DFT results

As measured, Zr3N4 (I-43d) has a volume of 10.94 Å³/atom (diffraction). At the BEEF-vdW level, cubic Zr₃N₄ shows an average volume per atom of 11.2 Å³ per atom. At the rev-vdW-DF2 level, Ru2Ge3 in P-4c2 shows an E_form of -0.32 eV/atom. As measured, MgWO4 (P2/c) has a bulk modulus of 160 GPa (wolframite, powder, high-pressure x-ray diffraction). At the rVV10 level, huanzalaite (MgWO₄) shows an incompressibility of 141 GPa. At the vdW-DF2 level, A15 Cr₃Ga in Pm3̄n, no. 223 shows a spin contribution to the Cr magnetic moment of 0.00 Bohr magnetons. In experiments on TlTaS3 (Pnma), the volume is 22.97 Å³/atom (diffraction). At the SCAN level, TlTaS₃ in Pnma, no. 62 shows an average volume per atom of 23.6 Å³ per atom. When RhAl (Pm-3m) is measured, the formation enthalpy is -212.7 kJ/mol (powder, direct synthesis calorimetry). According to AM05, B2 RhAl has an E_form of -1.08 eV/atom. When Gd2CuO4 (I4/mmm) is measured, the electronic permittivity is 5.9 (single crystal, in the basal plane, 300 K, infrared reflectance). At the r2SCAN+U with independent particles and r2SCAN+U's gap level, Gd₂CuO₄ in I4/mmm, no. 139 (structure from r2SCAN with a Hubbard U correction) shows an optical dielectric constant of 5.73. In the lab, Ti2O3 (R-3c) shows a band gap of 0.1 eV. At the HSE06 hybrid DFT level, tistarite (Ti₂O₃) shows a calculated bandgap energy of 1.71 eV. At the r2SCAN with spin-orbit coupling level, KInS2 in C2/c (on the r2SCAN+rVV10 structure) shows a calculated lowest direct bandgap of 2.69 eV. According to optB86b-vdW, KV2O4(IO3)3 in Ima2 has a calculated lowest direct bandgap of 1.48 eV. According to DFT (PBEsol), kagome-staircase Ni₃V₂O₈ (remark: in its own antiferromagnetic order) has a magnetization M of 0.00 μB per atom. Experimentally, Cs3Cu2I5 (Pnma) has a = 10.174, b = 11.653, c = 14.362 Å (diffraction, on the paper's own axes). At the rVV10 level, Cs₃Cu₂I₅ in Pnma, no. 62 shows a lattice constant a of 10.149 Å, a unit cell dimension b of 11.629 Å and a c lattice constant of 14.182 Å. At the r2SCAN+rVV10 level, SrBi₂O₆ in P3̄1m, no. 162 shows a binding energy per atom relative to free atoms of 4.23 eV/atom. In experiments on MnPd (Pm-3m), the volume is 15.63 Å³/atom (diffraction). At the DFT (PBEsol) level, MnPd in Pm3̄m, no. 221 shows an average volume per atom of 13.8 Å³ per atom. As measured, PdS2 (Pbca) has a band gap of 0.7 eV. At the MS2 level, orthorhombic PdS₂ in Pbca, no. 61 shows a calculated bandgap energy of 0.81 eV. At the revPBE+D3 level, PrLuSe₃ in Cmcm, no. 63 shows an E_form of -1.91 eV/atom. In experiments on CeVO4 (I41/amd), the bulk modulus is 118.9 GPa (zircon, high-pressure powder XRD). According to DFT (PBE), CeVO₄ in I4₁/amd, no. 141 has an incompressibility of 98 GPa. At the rev-vdW-DF2 level, V5Ge3 in I4/mcm shows a magnetization M of 0.00 μB per atom. Experimentally, AgBiP2S6 (P-1) has a band gap of 1.7 eV (powder, 295 K, diffuse reflectance). At the HSE06 hybrid DFT level, AgBiP₂S₆ in P1̄, no. 2 (remark: it relaxed far from the starting structure) shows a calculated lowest direct bandgap of 2.34 eV. As measured, Be3Al2Si6O18 (P6/mcc) has a volume of 11.64 Å³/atom (diffraction). According to optB88-vdW, Be3Al2Si6O18 in P6/mcc has an average volume per atom of 11.9 Å³ per atom. In the lab, Tl2Hg3Te4 (C2/c) shows a volume of 31.42 Å³/atom (293 K, diffraction). At the HSE06 hybrid DFT level, Tl₂Hg₃Te₄ in C2/c, no. 15 shows an average volume per atom of 34.4 Å³ per atom. In the lab, Ni2SiO4 (Fd-3m) shows a bulk modulus of 227 GPa (spinel, K' fixed at 4). According to optB86b-vdW, Ni₂SiO₄ spinel has an incompressibility of 212 GPa. In the lab, Li2EuGeS4 (I-42m) shows a = 6.545, c = 7.696 Å (tetragonal, 173 K). At the r2SCAN meta-GGA level, Li₂EuGeS₄ in I4̄2m, no. 121 shows a c lattice constant of 7.672 Å. At the vdW-DF2 level, zircon-type YAsO4 in I41/amd shows an E_form of -2.54 eV/atom. In experiments on Tl6SeI4 (P4/mnc), the volume is 37.04 Å³/atom (diffraction). At the rVV10 level, Tl₆SeI₄ in P4/mnc, no. 128 shows an average volume per atom of 38.1 Å³ per atom. In experiments on CsGeI3 (R3m), the band gap is 1.6 eV. At the G0W0 from r2SCAN level, CsGeI3 in R3m (on the r2SCAN+rVV10 structure) shows a calculated lowest direct bandgap of 1.44 eV. At the HSEsol level, SmBiW2O9 in Pnma (remark: 4f levels left out) shows a calculated bandgap energy of 4.24 eV. At the r2SCAN+D4 level, Nb4AlC3 in P63/mmc shows an average volume per atom of 12.9 Å³ per atom. In the lab, AsI3 (R-3) shows a formation enthalpy of -13.6 kcal/mol (298 K). At the BEEF-vdW level, AsI₃ in R3̄, no. 148 shows an E_form of -0.20 eV/atom. According to r2SCAN+rVV10 with independent particles and r2SCAN+rVV10's gap, BiCu₃O₂(SeO₃)₂Cl in Pmmn, no. 59 (geometry from r2SCAN plus rVV10 nonlocal correlation) (remark: at long wavelengths) has a refraction index of 2.24 and a birefringence of 0.103. Experimentally, Sr2Si5N8 (Pmn21) has an optical gap of 4.68 eV (at an unstated temperature, by diffuse reflection, on a powder). According to HSE06 with spin-orbit coupling, Sr₂Si₅N₈ in Pmn2₁, no. 31 (single point on the r2SCAN geometry) has a calculated bandgap energy of 4.46 eV. Experimentally, ZnWO4 (P2/c) has a formation enthalpy of -1273.8 kJ/mol (monoclinic, 298 K). At the PBE+D3 level, monoclinic ZnWO₄ shows an E_form of -1.94 eV/atom.